* post-perovskite calcium iridate: B3LYP heat of formation -1.90 eV per atom
* chalcopyrite cadmium germanium arsenide (I-42d): optB88-vdW longitudinal sound speed c_l 4.09 km/s, transverse speed of sound 2.22 km/s, Θ_D 247 K; vs lab value: longitudinal speed of sound 3.78 km/s, Debye temperature 257 K (chalcopyrite, 4.2 K, from elastic constants)
* copper diphosphide (P2_1/c): revTPSS volume per atom 15.7 Å^3/atom; vs lab value: volume 16.14 Å³/atom (diffraction)
* Ag1 Te1 (Pnma), lattice parameters and atomic positions from r2SCAN+rVV10: G0W0 from r2SCAN, plus r2SCAN's shift by spin-orbit coupling calculated E_g 0.72 eV; vs lab value: band gap 0.73 eV (orthorhombic)
* pyrite-type RuS2 (Pa-3), on the r2SCAN structure: r2SCAN0 calculated E_g 2.60 eV; vs lab value: band gap 1.3 eV (single crystal, optical)
* spinel CoCr2O4 (Fd-3m), on the r2SCAN+U structure: r2SCAN+U with independent particles and G0W0's gap, at 589 nm RI 2.41, optical anisotropy Δn 0.000
* rutile GeO2 (P42/mnm): B3LYP G_iso 142 GPa, Young's modulus (isotropic average) 352 GPa, aggregate Poisson's ratio 0.244, elastic constant C11 301 GPa, elastic constant C12 153 GPa, elastic constant C13 168 GPa; vs lab value: shear modulus 150 GPa (tetragonal, isotropic average), Young's modulus 378 GPa (tetragonal, isotropic average), Poisson's ratio 0.26 (tetragonal), C11 337.2 GPa (rutile structure, 298 K), C12 188.2 GPa (rutile structure, 298 K), C13 187.4 GPa (rutile structure, 298 K)
* cubic cadmium fluoride: B3LYP G_iso 29.7 GPa, Young's modulus (isotropic average) 81.2 GPa, aggregate Poisson's ratio 0.365, elastic constant C11 176 GPa, elastic constant C12 62.4 GPa, elastic constant C13 62.4 GPa; vs lab value: shear modulus 32.62 GPa (fluorite, 295 K, Hill average of single-crystal constants, ultrasonic pulse), Poisson's ratio 0.358 (fluorite, 295 K, Hill average of single-crystal constants, ultrasonic pulse), C11 186 GPa (fluorite, single crystal, 300 K, ultrasonic), C12 67 GPa (cubic)